We ran PBEsol+D3 on CsSnCl2Br (Cm) and found that its theoretical direct gap Eg,dir is 0.633 eV. In experiments on CsSnCl2Br (alloy, Pm-3m), the band gap is 2.42 eV (diffuse reflectance).

We ran DFT (r2SCAN) on CsAgSnCl6 (P312) and found that its theoretical direct gap Eg,dir is 2.308 eV.

We ran hybrid DFT (HSE06) on SrZn2O3 (Cmmm) and found that its theoretical direct gap Eg,dir is 2.773 eV.

When chalcopyrite ZnSiN2 (+3% isotropic strain within the (110) plane) is calculated with r2SCAN0, the theoretical direct gap Eg,dir is 5.645 eV.

When Cd2Be2S3Se (R3m) is calculated with sX-LDA, the theoretical direct gap Eg,dir is 2.231 eV.

We ran DFT (LDA) on SnGeO2 (P4mm) (-3% isotropic strain within the (001) plane) and found that its theoretical direct gap Eg,dir is 2.072 eV.

When Cd2HgZn3S6 (P3m1) is calculated with EV93, the theoretical direct gap Eg,dir is 1.500 eV.

We ran hybrid DFT (HSE06) on Fr2AgAsCl6 (Fm-3m) (+2.4% biaxial strain in the (001) plane) and found that its theoretical direct gap Eg,dir is 3.261 eV.

We ran B1WC on half-Heusler LiZnAs (F-43m) (at 6 GPa) and found that its theoretical direct gap Eg,dir is 2.010 eV. Experimentally, LiZnAs (F-43m) at ambient pressure has a band gap of 1.5 eV (direct).

We ran DFT (r2SCAN) on BaZrSe3 (Cmmm) (on the lattice of BaZrS3) (remark: doubtful: the gap is so narrow that the bands may be crossed or inverted) and found that its theoretical direct gap Eg,dir is 0.158 eV.

When BaCdS2 (R-3m) is calculated with GW (G₀W₀@r2SCAN), the theoretical direct gap Eg,dir is 4.378 eV.

We ran r2SCAN+D3(BJ)-ATM on AgIn3As2Se2 (P-4m2) (remark: doubtful: the gap is so narrow that the bands may be crossed or inverted) and found that its theoretical direct gap Eg,dir is 0.065 eV.

When Mg5ZnO6 (R32) (+1% biaxial strain parallel to (0001), zero out-of-plane strain) is calculated with mBJ, the theoretical direct gap Eg,dir is 4.714 eV.

We ran HSE06+D3(BJ) on HfSnPtSe6 (R3) (-2.4% isotropic strain within the (0001) plane) and found that its theoretical direct gap Eg,dir is 1.851 eV, its strain energy per atom is 10.77 meV/atom and its mean in-plane stress (negative in compression) is -3.172 GPa.

When In6P2AsSb3 (P3m1) is calculated with HISS, the theoretical direct gap Eg,dir is 0.272 eV.

We ran DD-RSH-CAM on LiLaTe2 (R-3m) and found that its theoretical direct gap Eg,dir is 2.773 eV.